Calculated properties

Within PET-OMat-S (machine-learned potential), Al2AsSb [R3m] (+1.5% biaxial strain in the (0001) plane) is found to have a lowest optical phonon frequency at Γ (imaginary shown as negative) of 59.46 1/cm.

Within r2SCAN+rVV10, rhombohedral Sb2Te3 [R-3m] (pressure: 6 GPa) is found to have a lowest optical phonon frequency at Γ (imaginary shown as negative) of 60.18 1/cm.

Within AM05, Zn2SeTe [R3m] is found to have a lowest optical phonon frequency at Γ (imaginary shown as negative) of 44.46 1/cm.

Within PBEsol, trigonal ordered Ga0.25Al0.75N [P3m1] (-1.5% biaxial strain parallel to (0001)) is found to have a lowest optical phonon frequency at Γ (imaginary shown as negative) of 127.0 1/cm and a mean electronic dielectric constant ε_∞ of 4.797.

Within PBE, 4H-SiC (-3% biaxial strain parallel to (0001)) is found to have a lowest optical phonon frequency at Γ (imaginary shown as negative) of 189.7 1/cm, a mean electronic dielectric constant ε_∞ of 7.038, an isotropically averaged refractive index n(λ → ∞) of 2.653 and a linear birefringence (e-ray index minus o-ray index) of 0.104. Experimentally, SiC (4-layer polytype, P63mc) has a size of the birefringence of 0.0543 (doped, at 584 nm, interference fringes in a prism). Experimentally, unstrained SiC (4H, P63mc) has an electronic permittivity of 6.56 (in the basal plane) and a refractive index of 2.7 (298 K).

Within MACE-MPA-0+D3(BJ) (machine-learned potential), Lu2TaNbO8 [P2] is found to have a lowest optical phonon frequency at Γ (imaginary shown as negative) of 102.7 1/cm.

tetragonal ordered Ge0.75Si0.25 [P-4m2] (+1.5% uniaxial deformation along [100]) was studied in PET-OMat-S (machine-learned potential), where its lowest optical phonon frequency at Γ (imaginary shown as negative) equals 88.41 1/cm.

orthorhombic ordered W0.5Mo0.5 [Cmmm] (-2% biaxial strain parallel to (100)) was studied in PBE, where its lowest optical phonon frequency at Γ (imaginary shown as negative) equals 142.1 1/cm.

HfO2 [P42/nmc] was studied in CHGNet 0.3.0 (machine-learned potential), where its lowest optical phonon frequency at Γ (imaginary shown as negative) equals -42.21 1/cm.

Within GFN1-xTB (tight binding), orthorhombic Al4P2AsSb [Pmm2] (-3% (010) biaxial strain, out-of-plane dimension fixed) is found to have a lowest optical phonon frequency at Γ (imaginary shown as negative) of -45.78 1/cm.

rhombohedral InBP2 [R3m] was studied in r2SCAN, where its lowest optical phonon frequency at Γ (imaginary shown as negative) equals 96.74 1/cm.

tetragonal ordered Zr0.5Ti0.5O2 [P-4m2] (pressure: 10 GPa) was studied in PBEsol, where its lowest optical phonon frequency at Γ (imaginary shown as negative) equals -129.9 1/cm.

monoclinic CdPb3TeSe3 [Cm] was studied in PBE, where its lowest optical phonon frequency at Γ (imaginary shown as negative) equals 19.80 1/cm.

tetragonal ordered In0.75Ga0.25Se [I-42m] was studied in CHGNet 0.3.0 (machine-learned potential), where its lowest optical phonon frequency at Γ (imaginary shown as negative) equals -61.17 1/cm.

rhombohedral GaAlAsSb [R3m] (+1.6% biaxial strain parallel to (0001)) was studied in PBEsol, where its lowest optical phonon frequency at Γ (imaginary shown as negative) equals 49.16 1/cm.

orthorhombic Si5CGe4 [Imm2] (+1% biaxial strain parallel to (001)) was studied in GFN1-xTB (tight binding), where its lowest optical phonon frequency at Γ (imaginary shown as negative) equals 19.04 1/cm.

Ruddlesden-Popper Sr2SnO4 [I4/mmm] was studied in PBEsol, where its lowest optical phonon frequency at Γ (imaginary shown as negative) equals 81.22 1/cm.

Within PBEsol, CsPbCl2Br perovskite [P4/mmm] (-2% uniaxial deformation along [100]) is found to have a lowest optical phonon frequency at Γ (imaginary shown as negative) of -49.37 1/cm.

rhombohedral InCu3O2 [R-3m] (pressure: 10 GPa) was studied in PET-OMAD-S (machine-learned potential), where its lowest optical phonon frequency at Γ (imaginary shown as negative) equals 75.55 1/cm.

Within GFN1-xTB (tight binding), tetragonal Pt7Rh [P4/mmm] is found to have a lowest optical phonon frequency at Γ (imaginary shown as negative) of 46.41 1/cm.

tetragonal ordered Al0.75In0.25 [I4/mmm] (+2% biaxial strain parallel to (001)) was studied in LDA (remark: doubtful: the k-mesh, or the interpolation on it, may be too coarse), where its lowest optical phonon frequency at Γ (imaginary shown as negative) equals 126.2 1/cm.

A sheet of W2Se3S (-1% biaxial strain in its plane) was studied in GFN1-xTB (tight binding), where its lowest optical phonon frequency at Γ (imaginary shown as negative) equals 92.77 1/cm.

wurtzite ZnSe [P63mc] was studied in PBE+U, where its lowest optical phonon frequency at Γ (imaginary shown as negative) equals 51.89 1/cm.

WSSe [P-6m2] (-2.4% biaxial strain in the (0001) plane) was studied in PET-MAD-S 1.6+D3(BJ) (machine-learned potential), where its lowest optical phonon frequency at Γ (imaginary shown as negative) equals 14.51 1/cm.